Task: estimate the DFT (LDA) result for AlZnNO [Pmc21] (remark: doubtful).
Answer: reciprocal of the direction-averaged inverse hole effective mass 0.964 m0

Task: estimate the DFT-PBEsol result for Al4NSb3 [Cm].
Answer: volume per atom 25.0 Å3/atom

Q: What does DFT (LDA) give for WCo7 [Fm-3m] (+1% biaxial strain in the (001) plane)?
A: The D(E) averaged from about 0.2 eV below to about 0.2 eV above EF is 1.232 states/eV per atom, the spin polarization around the Fermi energy is -24.09 %, the maximum local spin moment is 1.605 μB, the E_MAE (easy axis > 0) is -0.032 meV atom⁻¹, the MCA energy density (+ easy axis, − easy plane) is -0.487 MJ/m³ and the orbital magnetic moment of the most magnetic element is 0.046 μB.

Q: What does DFT-PBEsol give for CuAl2 [P-3m1]?
A: The volume per atom is 14.4 Å3/atom.
Experimentally, CuAl2 (I4/mcm) has a volume of 14.96 Å³/atom (diffraction).

Task: estimate the DFT-PBEsol result for Bi2Pb2S7 [Imma].
Answer: volume per atom 25.8 Å3/atom

Task: estimate the MACE-MPA-0 (machine-learned potential) result for AlCoPt [Pnma].
Answer: lowest ω_opt(Γ) (< 0 if imaginary) 51.76 cm^-1

Task: estimate the DFT-PBEsol result for Zn4FeHf5 [P4/mmm].
Answer: stiffness matrix element C44 65.05 GPa, VRH Poisson's ratio 0.330, longitudinal sound velocity vl (polycrystalline) 4.111 km/s, vt (polycrystal) 2.072 km/s and θD from elastic constants 269.8 K

Task: estimate the PBEsol+DMFT result for SnNi6Cr [P4/mmm].
Answer: largest lasting magnetic moment of any d shell in the paramagnetic regime 2.193 μB and largest instantaneous d-electron local moment 2.863 μB